First-principles data

## wurtzite SiGe [P63mc]
DFT (LDA) results
volume: 20.9 Å³ per atom

## VAl3N [Pm-3m, cubic]
SevenNet-l3i5 (machine-learned potential) results
lowest optical phonon at the zone centre (negative if imaginary): -119.2 cm⁻¹

## S3Cl2 [P21/c, monoclinic]
SevenNet-l3i5+D3(BJ) (machine-learned potential) results
remark: without LO-TO splitting
highest zone-center phonon: 620 cm⁻¹

## Pd2Ir2GeSi3 [Pm, monoclinic]
PET-OMat-S (machine-learned potential) results
volume: 15.3 Å³ per atom

## demicheleite-(I) (BiSI), -3% uniaxial strain along [100]
r2SCAN+D3(BJ) results
longest distance from S to its first shell of neighbours: 2.745 Å
mean transverse strain: 0.768 %

## GeSi3 [P3m1]
WC results
formation energy: 0.02 eV per atom

## In2Ga2Al3Sb7 [I-4m2]
DFT-PBEsol results
volume: 30.5 Å³ per atom

## Ca2ZnO2Cl2 [I4/mmm], at 15 GPa
DFT-PBEsol results
electron effective mass: 0.51 electron masses

## InAlPAs [P3m1, trigonal], -0.5% biaxial strain in the (0001) plane
DFT-PBEsol results
remark: without LO-TO splitting
highest zone-center phonon: 409 cm⁻¹

## zinc-blende HgTe
DFT-PBEsol results
volume: 34.7 Å³ per atom
measured: volume = 34.01 Å³/atom (diffraction)

## Mg5Zn2O7 [C2/m], +3% biaxial strain in the (100) plane
MACE-MPA-0+D3(BJ) (machine-learned potential) results
energy relative to the unstrained cell: 17.09 meV/atom
mean in-plane stress, positive in tension: 9.120 GPa

## Ge2PtS3Se3, 2D sheet
DFT-PBE results
lattice constant a: 3.587 Å
lattice constant b: 18.37 Å
mean distance to the nearest neighbour: 2.447 Å
height between the outermost atoms: 3.079 Å
shortest distance from Ge to its first shell of neighbours: 2.409 Å
longest distance from Ge to its first shell of neighbours: 2.579 Å